DFT results

DFT (LDA) run on cubic Ni2Si (dinickel silicide) in Fm-3m, #225, keeping the Ir2Si lattice finished: magnetic moment per atom = 0.0 μB/atom
DFT (r2SCAN) run on trigonal AgCuF6 in P312, #149, [11-20]–[1-100] shear strain: +1.2% finished: magnetic moment per atom = 0.0 μB/atom
optB88-vdW run on tetragonal Rh2Cu3 in I4/mmm, #139, under 8 GPa (remark: doubtful) finished: magnetic moment per atom = 0.1 μB/atom
r²SCAN+rVV10 run on cubic VRu2Si in Fm-3m, #225, under 7.5 GPa (remark: not the ground state) finished: magnetic moment per atom = 0.2 μB/atom
DFT-PBEsol run on tetragonal Hf2V2CN3 in P4/mmm, #123 (remark: doubtful) finished: magnetic moment per atom = 0.2 μB/atom
PBEsol+SOC run on cubic MoMn2Al in Fm-3m, #225 (remark: doubtful) finished: magnetic moment per atom = 1.0 μB/atom
DFT (LDA) run on Fe2AlB2 MAB phase finished: magnetic moment per atom = 0.5 μB/atom [observed: saturation moment per atom 0.5 μB (orthorhombic AlFe2B2 type, powder, SQUID magnetometry)]
WC run on cubic VCo in Pm-3m, #221 finished: magnetic moment per atom = 0.9 μB/atom